Compound, Symmetry, Case, experiment, Method, Remark, Result
GeSi3, "Cm, #8", +0.5% uniaxial strain parallel to [100], -, PBEsol, -, hole effective mass (harmonic mean over directions) 0.180 mₑ; strain-induced change in total energy 0.243 meV/atom; uniaxial stress (tension positive) 0.752 GPa
Cu3GeSe4, -, 2D sheet, -, PBE, doubtful, vacuum work function 4.89 eV
MoVS4, "P-6m2, #187", at the lattice parameters of MoVSe4, -, optB88-vdW, -, net magnetic moment μ 0.14 μB/atom
TaWCr2P4, "Amm2, #38", "+4.5% shear, axes [100] and [010]", -, r2SCAN, -, mean NN distance 2.348 Å; min. P–1NN distance 2.317 Å; maximum first-shell bond length around phosphorus 2.536 Å
Ca2InMnO5, Ima2, -, -, PBE+U, -, E_form -2.57 eV per atom
W5Mo2C7, "Cm, #8", +1.2% uniaxial strain parallel to [001], -, vdW-DF-cx, -, DOS near EF (about ±0.4 eV) 0.177 states/eV per atom
aluminum oxide, "Pnnm, #58", -, Al2O3 (R-3c): band gap = 8.8 eV, r2SCAN, -, calculated smallest direct gap 3.915 eV
θ-TaN, P-6m2, -2% biaxial strain in the (0001) plane, "unstrained TaN (ε, hexagonal, P-62m): band gap = 0 eV (a metal, no gap)", PBEsol, -, calculated band gap 0.00 eV